DFT results

| Formula | Symmetry | System | Theory | Remark | Volume [Å^3/atom] | measured |
|---|---|---|---|---|---|---|
| trigonal Se3Te5Ti3W | P3m1 | - | r²SCAN+rVV10 | - | 25.5 | - |
| triclinic C18H16Cl2N4Pd | P-1 | at 1 gigapascals | rVV10 | - | 9.7 | C18H16Cl2N4Pd (P-1) at ambient pressure: volume 10.46 Å³/atom (100 K, diffraction) |
| C18H16N2O4 | P-1 | -1% biaxial strain in the (100) plane | HSE06+D3 | - | 9.4 | unstrained C18H16N2O4 (P-1): volume 9.92 Å³/atom (293 K, diffraction) |
| trigonal Re2S7SeSn2 | P3m1 | - | rVV10 | - | 21.4 | - |
| orthorhombic SbSc2Sn | Cmcm | - | GGA-PBEsol | - | 23.8 | - |
| rhombohedral Ba2LaO6Ru | R-3 | +0.8% strain applied along the [1-100] axis | HSE06 hybrid DFT | - | 15.5 | unstrained Ba2LaO6Ru (P-1): volume 15.59 Å³/atom (diffraction) |
| orthorhombic AgBa6In3Zn2 | Immm | - | PET-OMat-S (machine-learned potential) | - | 37.1 | - |
| orthorhombic ordered Ga0.5Al0.5N | Pmm2 | - | GGA-PBEsol | - | 10.9 | - |
| 3R-CCl2Lu2 | - | - | PET-MAD-S 1.6+D3(BJ) (machine-learned potential) | - | 20.0 | - |
| V2Cr3 | I4/mmm | -3% biaxial strain in the (001) plane | PET-OMat-S (machine-learned potential) | - | 11.7 | - |
| tetragonal Cr4Ta5 | I4/mmm | - | PET-OMat-S (machine-learned potential) | - | 15.3 | - |
| monoclinic AlN4ScY2 | C2/m | - | GGA-PBEsol | - | 12.1 | - |
| orthorhombic PTa | Cmcm | (001) plane strained biaxially by +1% | r2SCAN meta-GGA | - | 15.8 | - |
| trigonal CsFeMnO6 | P312 | - | PET-OMat-S (machine-learned potential) | - | 16.3 | - |
| monoclinic CoPdRhY4 | P2/m | - | HSE06 hybrid DFT | - | 22.3 | - |
| Ca4BiS2Cl | I4/mmm | - | WC | - | 25.8 | - |
| orthorhombic PdRu3Sc4 | Cmmm | - | r2SCAN meta-GGA | - | 16.7 | - |
| cubic antiperovskite Ca3GeO | Pm-3m | - | MACE-MPA-0 (machine-learned potential) | - | 21.9 | volume 21.14 Å³/atom (diffraction) |
| orthorhombic Hg2Mg3S4Te | Imm2 | - | r2SCAN meta-GGA | - | 25.7 | - |
| orthorhombic FeMg3O4 | Cmmm | - | HSE06 hybrid DFT | not the ground state | 9.5 | - |
| rhombohedral Al3GaIn3P7 | R3m | (0001) plane strained biaxially by -1% | MACE-MPA-0 (machine-learned potential) | - | 22.9 | - |
| Cu2Cr3SbS8 | R-3m | - | HSE06 hybrid DFT | - | 18.1 | - |
| tetragonal ordered Cu4Sn0.5Ge0.5 | P422 | +0.5% strain applied along the [110] axis | PBEsol+SOC | - | 13.9 | - |
| KBaHgSb | P42/mmc | - | r2SCAN meta-GGA | - | 36.1 | - |